Within r²SCAN, TaHf2C2N (space group P3m1) is found to have a D_calc of 13.54 g/cm3, a cohesive energy of 7.98 eV/atom and an electronic DOS g(E_F) of 0.26 per eV per atom. BiY3O6 (space group P1) was studied in r2SCAN+rVV10, where its decomposition energy ΔE_d (compound minus competing phases) equals 31 meV per atom. Within r2SCAN+U, LaCu2O4 (space group C2/c) is found to have an energy gain of the most stable altermagnetic configuration over the lowest non-altermagnetic one of -0.9 meV per magnetic atom. MnAl2VSe5 (space group Cm) was studied in HSE06, where its calculated E_g (direct) equals 1.89 eV. Within r2SCAN+rVV10, SnZr2O5 (space group P2_1/c) is found to have a calculated E_g of 2.44 eV. Within r²SCAN, a (103) slab of ordered Mg0.5Zn0.5S (space group I-42d) is found to have a surface energy γ of 0.74 J/m2. Within r²SCAN, Os5Mo2Th3 (space group P4/mmm) is found to have a D_calc of 15.98 g/cm3, a decomposition energy ΔE_d (compound minus competing phases) of 358 meV per atom, a cohesive energy of 6.83 eV/atom and an electronic DOS g(E_F) of 0.79 per eV per atom. Within r2SCAN+rVV10, Cr2GeTe3 (space group P2_1/m) is found to have an E_form of -0.32 eV/atom. Ba3YN3 (space group P63/mmc) was studied in r²SCAN, where its D_calc equals 4.71 g/cm3, its decomposition energy ΔE_d (compound minus competing phases) equals 390 meV per atom, its cohesive energy equals 4.13 eV/atom and its electronic DOS g(E_F) equals 0.45 per eV per atom. monoclinic wolframite-type copper tungstate (space group P2/c) was studied in r2SCAN+U, where its maximum on-site magnetic moment equals 0.74 μ_B, its spontaneous magnetization equals 0.00 T and its lowest energy among non-FM spin configurations, referenced to FM equals -9 meV per magnetic atom. As measured, CuWO4 (triclinic cuproscheelite, P-1) has an ordered moment of 0.67 μB (for Cu). Within r²SCAN, BePd2IrMn2 (space group Pm) is found to have an E_form of -0.31 eV/atom. Cs23Ba3GdNi4F48 (space group P1) was studied in r2SCAN+U, where its volume per atom equals 22.6 Å³ per atom. Within r²SCAN, Ag2ZnRuO4 (space group P-1) is found to have a volume per atom of 12.5 Å³ per atom. WTiS4 (space group P-3m1) was studied in r2SCAN+rVV10, where its volume per atom equals 18.5 Å³ per atom. ScSrO2 (space group P2_1/m) was studied in r²SCAN, where its volume per atom equals 19.8 Å³ per atom. Within r²SCAN, ZnBeIr2MgY (space group Cm) is found to have a magnetization M of 0.00 Bohr magnetons per atom.